r²SCAN+rVV10 predicts that CdSnS2 (R3m) (-1.5% uniaxial strain along [1-100]) has an electron effective mass m* of 0.36 m_0.
PBE gives SnTiO3 (Amm2) (at 10 GPa) an electron effective mass m* of 0.81 m_0.
rev-vdW-DF2 gives Sn4S2SeTe (Pm) (-1% biaxial strain in the (100) plane) an electron effective mass m* of 0.25 m_0.
Measurements on Si (phase not stated) at ambient pressure find an electron mass of 0.19 m_e (smallest effective mass). PBE predicts that open-framework Si (Si24) (Cmcm, orthorhombic) (at p = 8 GPa) has an electron effective mass m* of 0.29 m_0.
r2SCAN gives Ga3AlAs4 (Amm2) an electron effective mass m* of 0.05 m_0.
PBEsol gives ScBN2 (R3m, rhombohedral) an electron effective mass m* of 1.27 m_0.
r2SCAN gives Mg2Cd4Se3Te3 (P3m1, trigonal) (-1.6% [11-20] uniaxial strain) (remark: doubtful: the differences between the cells may be largely numerical noise or rounding) an electron effective mass m* of 0.15 m_0.
r2SCAN predicts that Rb2CsScF6 (I4/m, tetragonal) ((110) biaxial strain, ε = -1.2%) has an electron effective mass m* of 0.52 m_0.
LDA predicts that Si2CGe (I-42d, tetragonal) has an electron effective mass m* of 0.24 m_0.
PBE gives Al2TaNbO8 (Cm) (-2% biaxial strain in the (001) plane) (remark: doubtful) an electron effective mass m* of 3.07 m_0.
r2SCAN predicts that Pb2HfTiO6 (Fm-3m) (remark: doubtful) has an electron effective mass m* of 0.85 m_0.
PBEsol+U predicts that TiSiO4 (Cmmm, orthorhombic) has an electron effective mass m* of 0.84 m_0.
optB88-vdW gives WMo3S8 (Pmm2, orthorhombic) ((010) biaxial strain, ε = +1.2%) (remark: doubtful) an electron effective mass m* of 0.75 m_0.
LDA predicts that MoWTe4 (P-6m2, hexagonal) has an electron effective mass m* of 0.41 m_0.
PBE gives Al2GeSiO7 (Cm, monoclinic) an electron effective mass m* of 0.45 m_0.
PBE gives HfTi3O8 (Cm, monoclinic) ((100) biaxial strain, ε = -1%) (remark: doubtful) an electron effective mass m* of 2.26 m_0.
rev-vdW-DF2 predicts that SnGe7S2Se6 (Pm, monoclinic) ((001) biaxial strain, ε = -0.8%) has an electron effective mass m* of 0.24 m_0.
SCAN predicts that ZrSiO4 (F-43m) has an electron effective mass m* of 0.66 m_0.
PBE predicts that RbLaS2 (R-3m, rhombohedral) has an electron effective mass m* of 0.66 m_0.
PBEsol predicts that PbCaO2 (P-6m2, hexagonal) has an electron effective mass m* of 1.04 m_0.
Experimentally, CdTe (F-43m) has an electron mass of 0.11 m_e (density-of-states). LDA predicts that zinc-blende CdTe (F-43m, cubic) has an electron effective mass m* of 0.05 m_0.
PBE+U predicts that monoclinic Li2MnO3 (-1.6% [010] uniaxial strain) (remark: doubtful) has an electron effective mass m* of 2.01 m_0.
PBEsol predicts that Ba3Zr2TiO9 (P4/mmm) has an electron effective mass m* of 0.69 m_0.
In experiments on SrTiO3 (Pm-3m), the electron mass is 1.5 mₑ (a cyclotron mass, at a low temperature, by quantum oscillations, on electron-doped single crystals). revTPSS gives cubic SrTiO3 (Pm-3m, cubic) an electron effective mass m* of 0.56 m_0.